1. PdNi (R-3m): DFT-PBEsol lattice constant a 2.655 Å, lattice constant c 12.52 Å, density 10.76 g/cm³, mean distance to the nearest neighbour 2.589 Å, shortest distance between two atoms 2.589 Å
2. (001)-oriented B31 MnP surface, 5.8 Å slab: DFT (LDA) net magnetic moment 0.95 μB per atom
3. MgZn3O4 (Pm): DFT-PBEsol formation energy -1.80 eV per atom
4. InAs, (110)-oriented film, around 9 angstroms thick, outermost arsenic swapped out for phosphorus: DFT-PBE ionization potential 5.11 eV
5. (0001)-oriented rhombohedral ordered Sn0.5Ge0.5 surface (R-3m), d_slab = 14.1 Å, hydrogen termination: DFT-PBEsol distance between the film's outermost nuclei other than H 11.17 Å, shortest distance between two atoms other than H 2.455 Å
6. trigonal InAl3N2As2 (P3m1): LAK (remark: doubtful: it includes the strain energy of another functional's geometry) energy of mixing from Al2NAs and In2NAs in the P3m1 structure -34.45 meV/atom
7. hexagonal AlWNbC (P63mc), lead atom occupying an aluminum lattice site, 1 of 8 replaced: DFT-PBEsol substitution energy 1.86 eV
8. 2H-SnS2 (P-3m1), sheet, 2 layers: DFT (LDA) ionization potential 6.83 eV [experiment: SnS2 (P-3m1): ionisation energy 6.54 eV]
9. Sc3InN4 (R-3m), neutral Li interstitial, 32-atom cell, from the pure elements: DFT-r2SCAN formation energy 2.65 eV
10. rhombohedral In2GaScO6 (R3): MACE-MPA-0 (machine-learned potential) volume 12.1 Å³ per atom
11. Ta2Hf6TeSSe14, neutral vacant hafnium site (site 3 of 4) in a sheet, 24-site supercell, all Δμ = 0 relative to the elemental phases: PET-OMAD-S (machine-learned potential) formation energy 5.02 eV
12. rhombohedral Mg2GeSiO6 (R3), neutral vacant oxygen site (site 2 of 2), 40-site supercell: DFT-PBE mean outward shift of the defect site's first shell of neighbours -0.004 Å, largest shift of a host atom 0.415 Å
13. monoclinic AlGa2As3 (Cm), tin atom occupying a gallium lattice site, 1 of 10 replaced: DFT-r2SCAN computed widest gap near the Fermi level 0.858 eV, computed gap between filled and empty levels 0.000 eV
14. trigonal AlGaIn2N4 (P3m1): DFT-PBEsol lattice constant a 3.330 Å, lattice constant c 10.95 Å
15. orthorhombic MoHfAs2 (Imm2): DFT-PBEsol lattice constant a 3.342 Å, lattice constant b 3.532 Å, lattice constant c 11.74 Å
16. dhcp Al: DFT-PBEsol volume 16.2 Å³ per atom [experiment: Al (Fm-3m): volume 16.60 Å³/atom (diffraction)]